{"formula": "Sb4N6Se", "sg": "Pnnm", "case": "at 2 GPa", "xc": "HSE06", "calculated E_gap [eV]": 0.00}
{"formula": "ZrTa4Mo", "sg": "Amm2", "xc": "WC", "density of electronic states g(E) within roughly 0.2 eV on either side of the Fermi level [states/eV per atom]": 1.331}
{"formula": "Ge2C3", "sg": "Imma", "xc": "HSE06+D3(BJ)", "formation energy [eV per atom]": 0.66}
{"formula": "FePt2Ni8", "sg": "C2/m", "xc": "r²SCAN", "net spin moment [μ_B/atom]": 0.87}
{"formula": "CsCuBr2", "sg": "P4/nmm", "xc": "r²SCAN", "V/N [Å^3/atom]": 31.8}
{"formula": "Ba2BiTaO6", "sg": "R-3", "experiment": "Ba2BiTaO6 (R-3): band gap = 3.2 eV (film, 40 nm, optical absorption)", "xc": "evGW0@PBEsol", "calculated Eg^dir [eV]": 3.728, "median optical transition energy [eV]": 8.095}
{"formula": "Nb2C (diniobium carbide)", "sg": "P-3m1", "case": "+1% biaxial strain in the (11-20) plane", "xc": "vdW-DF2", "density of electronic states g(E) within roughly 0.2 eV on either side of the Fermi level [states/eV per atom]": 0.413, "avg. Fermi velocity vF [10⁵ m/s]": 2.862, "energy difference ΔE with respect to the unstrained lattice [meV atom⁻¹]": 3.540, "average in-plane stress (tensile positive) [GPa]": 3.867}
{"formula": "SrCa2CuSi2O8", "sg": "P-3m1", "xc": "r²SCAN", "D_calc [g/cm³]": 4.098, "average nearest-neighbor distance [angstrom]": 1.804, "unit-cell edge length a [angstrom]": 5.384, "length of lattice vector c [angstrom]": 6.707, "mean bond length between the Sr site and its 6 nearest neighbours [angstrom]": 2.648}
{"formula": "BaLaTi2C5", "sg": "P4/mmm", "xc": "HSE06", "calculated E_gap [eV]": 0.00}
{"formula": "Co4N", "sg": "Pm-3m", "xc": "vdW-DF2", "net spin moment [μ_B/atom]": 1.26}
{"formula": "Nb2SnTe6", "sg": "C2/m", "xc": "r2SCAN+D3(BJ)", "mean bond length between the Sn site and its 6 nearest neighbours [angstrom]": 2.930}
{"formula": "Hf2Zr6ON", "sg": "Fm-3m", "xc": "PBEsol", "calculated E_gap [eV]": 0.00}
{"formula": "TiNbSn2As2", "sg": "P4mm", "case": "+4.5% biaxial strain in the (001) plane", "xc": "LDA", "V/N [Å^3/atom]": 20.4}
{"formula": "BaPbIrGe2", "sg": "I4mm", "xc": "r²SCAN", "density of electronic states g(E) within roughly 0.2 eV on either side of the Fermi level [states/eV per atom]": 0.343}
{"formula": "Ca2MnO3Br", "sg": "P4/nmm", "xc": "r2SCAN+D3(BJ)", "remark": "not the ground state", "incompressibility [GPa]": 56}
{"formula": "α-molybdenum trioxide", "sg": "Pnma", "case": "+0.8% biaxial strain in the (010) plane", "xc": "r2SCAN+rVV10", "longest O–X distance (X = first-shell neighbor) [angstrom]": 1.941, "ε⊥ (normal to the (010) plane) [%]": -0.263}
{"formula": "Cu6Hf2TaAs6", "sg": "P-31m", "xc": "r²SCAN", "density of electronic states g(E) within roughly 0.4 eV on either side of the Fermi level [states/eV per atom]": 0.338}
{"formula": "Ni3Co3Ga2", "sg": "Pmmm", "case": "+1.2% biaxial strain in the (001) plane", "xc": "PBEsol+DMFT", "largest local d moment surviving at long times in the paramagnet [Bohr magnetons]": 0.931, "largest instantaneous d-electron local moment [Bohr magnetons]": 1.605, "quasiparticle mass enhancement factor m*/mb": 2.356}
{"formula": "Pb3SnSe3Te", "sg": "Amm2", "xc": "r²SCAN", "formation energy [eV per atom]": -0.56}
{"formula": "FeGaAl", "sg": "I4mm", "xc": "WC", "remark": "without LO-TO splitting", "top zone-centre optical mode [cm^-1]": 378}
{"formula": "PdCuIn2Bi4", "sg": "P3m1", "xc": "PET-OMat-S (machine-learned potential)", "formation energy [eV per atom]": -0.01}
{"formula": "wurtzite-derived beta-copper gallium oxide", "case": "-1.6% biaxial strain in the (010) plane", "experiment": "unstrained CuGaO2 (Pna21): volume = 11.90 Å³/atom (293 K, diffraction)", "xc": "HSE06", "V/N [Å^3/atom]": 11.8}
{"formula": "AuGaTe2", "sg": "I-42d", "xc": "PET-OMAD-S+D3(BJ) (machine-learned potential)", "formation energy [eV per atom]": -0.06}
{"formula": "Ni3Ag2PtCu9", "sg": "Cm", "xc": "r²SCAN", "density of electronic states g(E) within roughly 0.4 eV on either side of the Fermi level [states/eV per atom]": 0.552, "spin polarization around the Fermi energy [%]": -38.99, "highest spin moment of any atom [Bohr magnetons]": 0.542}